[r2SCAN+rVV10] BaFe2Se4 (barium iron selenide) (I4/m): largest atom-resolved magnetic moment = 3.23 Bohr magnetons, magnetisation μ0M = 0.00 T, energetic preference for ferromagnetism over the lowest-lying alternative ordering = -485 meV per magnetic atom [experiment: ordered moment 2.09 μB (for Fe, at 2 K, by neutron diffraction, on a powder)]
[anisotropic Eliashberg theory in PBEsol] ThRhGe (thorium rhodium germanide) (I41md): superconducting critical temperature Tc (anisotropic Migdal–Eliashberg) = 8.6 K
[PBEsol+DMFT at 600 K] rhombohedral chromic chloride (R-3), double counting: following, kelvin: 600: magnetic-ion contribution to the states at the poorer edge of the DMFT gap (0 if there is no gap or a wide band sets it) = 67 %, mean long-time local moment on chromium in dynamical mean-field theory = 3.0 Bohr magnetons
[r²SCAN] CdTiB2O6 (R-3c): volumetric mass density = 4.52 g/cm^3, formation energy ΔEcp relative to the most competing phases = 16 meV/atom, atomisation energy per atom = 6.09 eV atom⁻¹
[r2SCAN+U] RuVF8 (ruthenium vanadium fluoride) (P2/c): formation enthalpy = -2.43 eV atom⁻¹
[r2SCANh] Li3NaSiS4 (Cc): calculated min. direct gap = 4.85 eV, volumetric mass density = 1.88 g/cm^3, formation energy ΔEcp relative to the most competing phases = 9 meV/atom
[HSE] LiAcZrO4 (lithium actinium zirconium oxide) (P4/nmm): calculated band gap = 4.84 eV
[r²SCAN] Tl2NpF6 (thallium neptunium fluoride) (Cmcm): largest atom-resolved magnetic moment = 2.57 Bohr magnetons, magnetisation μ0M = 0.00 T, energetic preference for ferromagnetism over the lowest-lying alternative ordering = -2 meV per magnetic atom
[r2SCAN+U] K2MnO3 (potassium manganese oxide) (I212121): formation enthalpy = -1.79 eV atom⁻¹
[r²SCAN] Na2RbBO3 (Pmmn): volumetric mass density = 3.32 g/cm^3, formation energy ΔEcp relative to the most competing phases = -31 meV/atom, atomisation energy per atom = 4.66 eV atom⁻¹
[HSE06+D3] CH5PO (C2/m): calculated band gap = 3.84 eV
[GGA-PBE] Nb2Ta4Si2B (Amm2): volumetric mass density = 11.55 g/cm^3, formation energy ΔEcp relative to the most competing phases = 112 meV/atom, atomisation energy per atom = 7.37 eV atom⁻¹, DOS at EF = 0.54 per eV per atom